Within GGA-PBEsol, ordered LiFeP0.25As0.75 (Amm2) is found to have a unit-cell parameter a of 3.711 Å, a unit-cell edge length b of 7.420 Å, a lattice parameter c of 12.02 Å, a volumetric mass density of 5.086 g/cc and a mean nearest-neighbour (NN) spacing of 2.383 Å. Within GGA-PBEsol, Pb2ZrTiO6 (P4mm) is found to have a unit-cell parameter a of 5.634 Å, a lattice parameter c of 4.264 Å, a volumetric mass density of 7.968 g/cc, a mean nearest-neighbour (NN) spacing of 2.038 Å, a minimum first-shell distance around Zr of 1.984 Å and a distance from Zr to its farthest first-shell neighbor of 2.280 Å. GaAlO3 (R-3) (-3% uniaxial strain along [11-20]) was studied in GGA-PBE, where its unit-cell parameter a equals 4.932 Å, its lattice parameter c equals 13.47 Å, its volumetric mass density equals 5.194 g/cc, its mean nearest-neighbour (NN) spacing equals 1.879 Å, its minimum first-shell distance around Al equals 1.857 Å and its distance from Al to its farthest first-shell neighbor equals 1.992 Å. Within LDA, GeGa2Te4 (I-4m2) (at 4 GPa) is found to have a unit-cell parameter a of 5.575 Å, a lattice parameter c of 10.94 Å, a volumetric mass density of 7.055 g/cc, a mean nearest-neighbour (NN) spacing of 2.741 Å and an average Ga-site bond length (6 nearest neighbors) of 2.771 Å. zinc sulfide (ZnS) (P3m1) (-2.4% uniaxial strain along [0001]) was studied in GGA-PBEsol, where its unit-cell parameter a equals 3.812 Å, its lattice parameter c equals 30.20 Å, its volumetric mass density equals 4.256 g/cc, its mean nearest-neighbour (NN) spacing equals 2.301 Å, its minimum first-shell distance around Zn equals 2.300 Å and its distance from Zn to its farthest first-shell neighbor equals 2.318 Å. In experiments on unstrained ZnS (phase not stated), the density is 4.09 g/cm³ (300 K). Within GGA-PBE, MnCoB8 (P2/m) (+3% biaxial strain in the (001) plane) is found to have a unit-cell parameter a of 4.750 Å, a unit-cell edge length b of 3.037 Å, a lattice parameter c of 5.255 Å, a volumetric mass density of 4.388 g/cc, a mean nearest-neighbour (NN) spacing of 1.780 Å and a minimum first-shell distance around Mn of 2.025 Å. YFeF6 (P42/m) was studied in PBE+U, where its unit-cell parameter a equals 4.913 Å and its lattice parameter c equals 8.321 Å. PbSi9 (C2) was studied in GGA-PBEsol, where its unit-cell parameter a equals 8.890 Å, its unit-cell edge length b equals 6.988 Å, its lattice parameter c equals 5.341 Å, its volumetric mass density equals 4.613 g/cc, its mean nearest-neighbour (NN) spacing equals 2.507 Å and its conventional unit-cell parameter β equals 93.52 degrees. Within GGA-PBEsol, ZrW2MoN4 (P2/m) (-0.8% uniaxial strain along [100]) is found to have a unit-cell parameter a of 4.948 Å, a unit-cell edge length b of 2.894 Å, a lattice parameter c of 5.773 Å, a volumetric mass density of 12.27 g/cc, a mean nearest-neighbour (NN) spacing of 2.169 Å and a minimum first-shell distance around Zr of 2.249 Å. In2Al2NAs3 (Pm) (+2.4% uniaxial strain along [100]) was studied in LDA, where its unit-cell parameter a equals 5.543 Å, its unit-cell edge length b equals 3.771 Å, its lattice parameter c equals 7.959 Å, its volumetric mass density equals 5.215 g/cc, its mean nearest-neighbour (NN) spacing equals 2.254 Å and its minimum first-shell distance around As equals 2.418 Å. Within LDA, TaVO5 (Pm) is found to have a unit-cell parameter a of 3.739 Å, a unit-cell edge length b of 3.604 Å, a lattice parameter c of 6.290 Å and an average V-site bond length (6 nearest neighbors) of 1.882 Å. ilmenite-type LiNbO3 (R-3) (-1.2% biaxial strain in the (0001) plane) was studied in GGA-PBEsol, where its unit-cell parameter a equals 5.133 Å, its lattice parameter c equals 14.24 Å, its volumetric mass density equals 4.534 g/cc, its mean nearest-neighbour (NN) spacing equals 1.925 Å, its minimum first-shell distance around O equals 1.880 Å and its distance from O to its farthest first-shell neighbor equals 2.222 Å. As measured, unstrained LiNbO3 (R-3) has a = 5.212, c = 14.356 Å (diffraction). As measured, unstrained LiNbO3 (trigonal, R3c) has a density of 4.64 g/cm³ (X-ray density). Within r²SCAN, W3Ge2Si4 (Fmm2) is found to have a unit-cell parameter a of 4.600 Å, a unit-cell edge length b of 13.79 Å, a lattice parameter c of 7.925 Å, a volumetric mass density of 10.69 g/cc and a mean nearest-neighbour (NN) spacing of 2.600 Å. Within GGA-PBE, Ca2MgPbGe2 (P-4m2) (P-4m2 order with 100% unlike pairs) is found to have a unit-cell parameter a of 4.947 Å, a lattice parameter c of 6.985 Å, a volumetric mass density of 4.439 g/cc and a mean nearest-neighbour (NN) spacing of 3.009 Å. Within PBE+D3(BJ), SnPt3SSe7 (P3m1) (+0.8% biaxial strain in the (0001) plane) is found to have a unit-cell parameter a of 3.801 Å, a lattice parameter c of 20.09 Å, a volumetric mass density of 8.516 g/cc, a mean nearest-neighbour (NN) spacing of 2.563 Å, a minimum first-shell distance around Se of 2.528 Å and a distance from Se to its farthest first-shell neighbor of 2.719 Å. silica (SiO2) (Ima2) (-2.4% biaxial strain in the (001) plane) was studied in GGA-PBEsol, where its unit-cell parameter a equals 9.592 Å, its unit-cell edge length b equals 8.431 Å, its lattice parameter c equals 5.135 Å, its volumetric mass density equals 1.922 g/cc, its mean nearest-neighbour (NN) spacing equals 1.612 Å and its minimum first-shell distance around O equals 1.604 Å. In experiments on unstrained SiO2 (amorphous, fused quartz fiber), the density is 2.2 g/cm³. Fe5Co4Pt2Ni3 (P4mm) (-1.5% uniaxial strain along [001]) was studied in GGA-PBE, where its unit-cell parameter a equals 2.903 Å, its lattice parameter c equals 19.98 Å, its volumetric mass density equals 10.66 g/cc, its mean nearest-neighbour (NN) spacing equals 2.461 Å, its minimum first-shell distance around Pt equals 2.626 Å and its distance from Pt to its farthest first-shell neighbor equals 2.968 Å. Mn2STe (P21/m) was studied in GGA-PBE, where its unit-cell parameter a equals 6.667 Å, its unit-cell edge length b equals 3.822 Å, its lattice parameter c equals 6.724 Å, its volumetric mass density equals 5.562 g/cc, its mean nearest-neighbour (NN) spacing equals 2.627 Å and its conventional unit-cell parameter β equals 110.1 degrees. rhodium silicide (RhSi) (P2_1/c) (-1.5% biaxial strain in the (100) plane) was studied in GGA-PBE, where its unit-cell parameter a equals 4.670 Å, its unit-cell edge length b equals 4.537 Å, its lattice parameter c equals 5.552 Å, its volumetric mass density equals 8.148 g/cc, its mean nearest-neighbour (NN) spacing equals 2.400 Å and its minimum first-shell distance around Si equals 2.400 Å. In the lab, RhSi (P21/c) shows a = 4.589, b = 4.573, c = 5.524 Å (powder, on the paper's own axes). In the lab, unstrained RhSi (cubic, P213) shows a density of 8.51 g/cm³. Mg2Pd3O8 (P6_3mc) was studied in GGA-PBEsol, where its unit-cell parameter a equals 6.054 Å, its lattice parameter c equals 9.043 Å, its volumetric mass density equals 5.738 g/cc, its mean nearest-neighbour (NN) spacing equals 1.981 Å, its minimum first-shell distance around Pd equals 1.977 Å and its distance from Pd to its farthest first-shell neighbor equals 2.028 Å. Within GGA-PBEsol, TiNbO4 (Cmmm) (-1% biaxial strain in the (100) plane) is found to have a unit-cell parameter a of 6.647 Å, a unit-cell edge length b of 6.693 Å, a lattice parameter c of 2.924 Å, a volumetric mass density of 5.228 g/cc, a mean nearest-neighbour (NN) spacing of 1.968 Å and a minimum first-shell distance around Ti of 1.956 Å. germanium carbide (GeC) (Pm) was studied in r²SCAN, where its unit-cell parameter a equals 5.094 Å, its unit-cell edge length b equals 2.802 Å, its lattice parameter c equals 10.54 Å, its volumetric mass density equals 5.607 g/cc, its mean nearest-neighbour (NN) spacing equals 1.798 Å and its conventional unit-cell parameter β equals 91.38 degrees. In2Ga2SSe3 (P3m1) (at 0.5 GPa) was studied in r2SCAN+D3(BJ), where its unit-cell parameter a equals 3.827 Å, its lattice parameter c equals 16.21 Å, its volumetric mass density equals 5.151 g/cc, its mean nearest-neighbour (NN) spacing equals 2.514 Å, its minimum first-shell distance around Se equals 2.475 Å and its distance from Se to its farthest first-shell neighbor equals 2.600 Å. Within GGA-PBEsol, Hf2NiCu (Amm2) (-0.8% biaxial strain in the (010) plane) is found to have a unit-cell parameter a of 4.033 Å, a unit-cell edge length b of 3.257 Å, a lattice parameter c of 9.736 Å, a volumetric mass density of 12.44 g/cc, a mean nearest-neighbour (NN) spacing of 2.601 Å and a minimum first-shell distance around Hf of 2.666 Å.